Computed values

Ba2EuBiO6 (P-1, triclinic) | the Hubbard-I limit (on PBEsol, with multiplets scaled to measurement) | ΔCT (occupied bands → 4f states) 3.4 eV | lanthanide valence in the Hubbard-I approximation 3
BaCaSiO4 (P3, trigonal) | hybrid DFT (HSE06) | calculated minimum direct energy gap 6.38 eV
Cs4Pb3P4S15 (P1, triclinic) | DFT (r2SCAN) | ΔEf -0.81 eV per atom
LiFeF4 (I41md, tetragonal), transition: Néel | r²SCAN+U fit to orders | Néel temperature in the mean-field approximation from a fit to the energies of magnetic configurations 166 K | Curie–Weiss temperature ΘCW from exchange parameters fitted to magnetic orderings -187 K | magnon bandwidth from energy mapping 17 meV | spin-wave speed c from a spin model fitted to the energies of magnetic orderings 5.8 km/s
Mn3FeB4 (Imm2, orthorhombic) | DFT-PBE | ΔEf -0.46 eV per atom
FeVF6 (R-3, rhombohedral) | r²SCAN+U | largest local moment 4.08 μB | net magnetization 0.35 T | energy of the lowest non-ferromagnetic order relative to the ferromagnetic state -58 meV per magnetic atom
Cu2BeSiTe4 (P-42m, tetragonal) | DFT (r2SCAN) | total magnetic moment per atom 0.00 Bohr magnetons per atom
NaLiBe2As2 (P4/nmm, tetragonal), gap: HSE06, wavelength: 589, thickness: 500 | r²SCAN+rVV10 with independent particles and HSE06's gap | IPA optical dielectric constant 8.06
magnesium carbonate (Pmmn, orthorhombic) | DFT-PBE | ΔEf -1.93 eV per atom [experimental value: MgCO3 (R-3c): formation enthalpy = -268 kcal/mol, or -2.32 eV/atom (298 K)]
(C6O2Br4)(Cl2) (P21/c, monoclinic) | r²SCAN+D4 | ΔEf -0.04 eV per atom
EuIr2Ge2 (I4/mmm, tetragonal) | DFT (r2SCAN) | density 12.34 g/cm3 | ΔE vs. competing phases -107 meV atom⁻¹ | cohesive energy per atom 5.62 eV per atom | density of states at the Fermi level 0.47 per eV per atom
B1 lanthanum nitride | DFT (r2SCAN) | total magnetic moment per atom 0.00 Bohr magnetons per atom
CsPt2O3 (R-3m, rhombohedral) | r²SCAN+rVV10 | average volume per atom 18.1 Å³ per atom
OsAl2 (I4/mmm, tetragonal) | DFT (r2SCAN) | calculated minimum direct energy gap 1.46 eV
Na3NiO3 (P-1) | DFT (r2SCAN) | largest local moment 1.80 μB | net magnetization 0.00 T | energy of the lowest non-ferromagnetic order relative to the ferromagnetic state -1 meV per magnetic atom
PbThF6 (P-6, hexagonal) | the Bethe-Salpeter equation (on r²SCAN's bands) | S1 exciton binding energy (BSE) 1.454 eV | energy offset ΔE of the lowest optically bright exciton from the lowest singlet state 0.000 meV | total oscillator strength of the lowest bright exciton 0.63 per nm³ | oscillator strength of the first bright exciton along its strongest polarization direction 0.9 per nm³ | singlet–triplet energy gap ΔEST 568.5 meV